We ran r2SCAN+rVV10 on orthorhombic ZrSnTe4 in Cmc21 and found that its magnetic moment per atom is 0.0 Bohr magnetons per atom. When orthorhombic TiGeO4 in Cmmm is calculated with r2SCAN, the calculated density is 5.17 g/cc, the energy above the lowest-energy combination of other phases is 15 meV per atom and the cohesion energy is 5.88 eV atom⁻¹. We ran HSE06 on monoclinic Ca2Mn3O8 in C2/m and found that its largest atomic magnetic moment is 2.61 μ_B, its saturation magnetisation μ_0M_s is 0.00 T and its energy gain of the FM state over the most stable alternative spin configuration is -8 meV per magnetic atom. Experiment gives Ca2Mn3O8 (C2/m) an ordered moment of 2.5 μB (for Mn, 4 K, neutron powder diffraction). We ran r2SCAN+rVV10 on Ba6ZrS8 in Fm-3m and found that its calculated density is 3.97 g/cc, its energy above the lowest-energy combination of other phases is 46 meV per atom and its cohesion energy is 5.24 eV atom⁻¹. We ran r2SCAN on MgCrAs in Amm2 and found that its E_f is -0.4 eV atom⁻¹. We ran r2SCAN+U on hexagonal Mg2Mn3O8 in P63mc and found that its largest atomic magnetic moment is 2.61 μ_B, its saturation magnetisation μ_0M_s is 0.79 T and its energy gain of the FM state over the most stable alternative spin configuration is 1 meV per magnetic atom. When the (10-12) surface of Zr3Tc2Zn in P-3m1 is calculated with r2SCAN, the surface formation energy is 2.1 J/m². We ran r2SCAN on tetragonal RaFeO3 in P4/mbm and found that its magnetic moment per atom is 0.0 Bohr magnetons per atom.